Simulation summary

| Compound | Symmetry | measured | Functional | Volume [Å³ per atom] |
|---|---|---|---|---|
| y-Y2Si2O7 | - | volume = 12.79 Å³/atom (diffraction) | r2SCAN+rVV10 | 12.7 |
| stishovite (SiO2) | P4_2/mnm | volume = 7.77 Å³/atom (diffraction) | r2SCAN | 7.8 |
| ZrNF | P21/c | - | HSE06 | 12.6 |
| spinel MnGa2O4 | - | - | r2SCAN+rVV10 | 10.7 |
| Gd3MgRu2 | P4/mmm | - | r2SCAN | 23.1 |
| Sb2Te3 | Pnma | Sb2Te3 (R-3m): volume = 31.97 Å³/atom (302 K, diffraction) | HSE06+D3 | 30.5 |
| Na2GeTeO6 | R3 | Na2GeTeO6 (P-31c): volume = 11.96 Å³/atom (diffraction) | r2SCAN | 12.0 |
| ordered MgSe0.8S0.2 | Immm | - | r2SCAN+rVV10 | 19.7 |